Computed values

[TM] epsilon-niobium nitride (P63/mmc): volume = 11 Å³/atom [observed: NbN (Fm-3m): volume = 10.47 Å³/atom (diffraction)]
[M06-SX] Pt2Si3 (P63/mmc), at 8 GPa: density of states within about 0.2 eV of the Fermi level = 0.184 states/eV per atom
[HSE06] Ni7Zn3 (C2/m), spins alternating (010) planes: theoretical band gap = 0.0 eV
[HSE06] Y5AsSe4 (Immm): volume = 24 Å³/atom
[HSEsol] double perovskite Ba2MnMoO6 (Fm-3m): theoretical band gap = 1.6 eV
[PBEsol+D3(BJ)] Pb3Hg3S4Te2 (P3m1) (remark: doubtful: it includes the strain energy of another functional's geometry): formation energy = -0.2 eV/atom
[GGA-PBEsol] Sc2Ir2Zn (Immm), on the lattice of Sc2Co2Zn: theoretical band gap = 0.0 eV
[r2SCAN+rVV10] Fe2MoTe6 (C2/m): theoretical band gap = 0.0 eV